lead ferrotantalate (Pb2FeTaO6) (#123) (-3.6% isotropic strain within the (110) plane) was studied in r2SCAN (remark: not the ground state), where its volume equals 12 Å³/atom.
Hf4CB (#109) was studied in MS0, where its volume equals 17 Å³/atom.
Within SOGGA, Au8Rh (#139) (uniaxially strained by +3% along [001]) is found to have a volume of 16 Å³/atom.
In2VZr3C2 (#156) was studied in PBEsol, where its volume equals 17 Å³/atom.
Within CHGNet 0.3.0 (machine-learned potential), Ga4InHgSe8 (#111) (+1% isotropic strain within the (001) plane) is found to have a volume of 27 Å³/atom.
CoRu5Nb2Ta2 (#2) was studied in PET-OMat-S (machine-learned potential), where its volume equals 15 Å³/atom.
Co6RhRu3 (#156) (uniaxially strained by +1.5% along [1-100]) was studied in SevenNet-l3i5 (machine-learned potential), where its volume equals 13 Å³/atom.
Within PET-OMAD-S (machine-learned potential), caesium lead iodide (CsPbI3) (#63) (-0.8% isotropic strain within the (001) plane) is found to have a volume of 44 Å³/atom. Experiment gives unstrained CsPbI3 (Pnma) a volume of 44.51 Å³/atom (295 K, diffraction).
CdCu2GeSeS3 (#1) (P1 atomic arrangement with 67% mixed pairs) was studied in PBEsol, where its volume equals 20 Å³/atom.
Al3CuPt (#44) was studied in PBEsol, where its volume equals 14 Å³/atom.
InGaP2 (P3m1) was studied in PBEsol, where its volume equals 23 Å³/atom.
In5BP6 (C2/m) (at 5 GPa) was studied in PET-OMAD-S (machine-learned potential), where its volume equals 18 Å³/atom.
SnLa2SrO6 (#146) (R3 atomic arrangement with 40% mixed pairs) was studied in r2SCAN (remark: doubtful: a label or description may not fit the structure that was computed), where its volume equals 15 Å³/atom.
URuGa5 (P4/mmm) was studied in r2SCAN (remark: not the ground state; doubtful), where its volume equals 18 Å³/atom.
Sn2Cu2AuNi3 (#38) was studied in PBEsol, where its volume equals 14 Å³/atom.
RuMn4Zr5 (#123) was studied in PBEsol, where its volume equals 16 Å³/atom.
Within r2SCAN+D3(BJ), zirconium(IV) telluride (ZrTe2) (#166) is found to have a volume of 32 Å³/atom.
Within r2SCAN, MgPb3Se4 (#139) is found to have a volume of 28 Å³/atom.
Pb5GeO8 (#2) (-2% isotropic strain within the (001) plane) was studied in r2SCAN+rVV10, where its volume equals 16 Å³/atom.
C14H16Cl2N2O6 (#2) (external pressure of 1 GPa) was studied in r2SCAN+D3(BJ), where its volume equals 9 Å³/atom. As measured, C14H16Cl2N2O6 (P-1) at ambient pressure has a volume of 9.91 Å³/atom (180 K, diffraction).
AlCu5Ni6 (#71) was studied in r2SCAN, where its volume equals 11 Å³/atom.
Within CHGNet 0.3.0 (machine-learned potential), Co6Mo7 (#166) is found to have a volume of 13 Å³/atom.
La5Si2O12 (#12) was studied in HSE06, where its volume equals 14 Å³/atom.
Pb5Si3Ge2 (Cm) was studied in r2SCAN, where its volume equals 30 Å³/atom.
Within PET-MAD-S 1.6 (machine-learned potential), Ga6AsBi5 (C222) is found to have a volume of 30 Å³/atom.
FeUS3 (#63) was studied in HSE06 (remark: doubtful: it relaxed to a cell whose proportions differ from the given one's by over 8%), where its volume equals 20 Å³/atom.
RuZn7 (Fm-3m) (-2% uniaxial strain along [001]) was studied in r2SCAN, where its volume equals 14 Å³/atom.
Hg2SnPb2Te5 (#160) was studied in PBEsol, where its volume equals 30 Å³/atom.
Within rev-vdW-DF2, Y2GeBr2 (#164) is found to have a volume of 29 Å³/atom.
Within PET-OMat-S (machine-learned potential), TaNaSe3 (#62) (external pressure of 3 GPa) is found to have a volume of 24 Å³/atom.
Within r2SCAN+D3(BJ), C18H22Al2O4Se2 (#2) (external pressure of 4 GPa) is found to have a volume of 9 Å³/atom. When C18H22Al2O4Se2 (P-1) at ambient pressure is measured, the volume is 11.39 Å³/atom (163 K, diffraction).
Bi8Fe3Y4 (#115) was studied in PBE, where its volume equals 26 Å³/atom.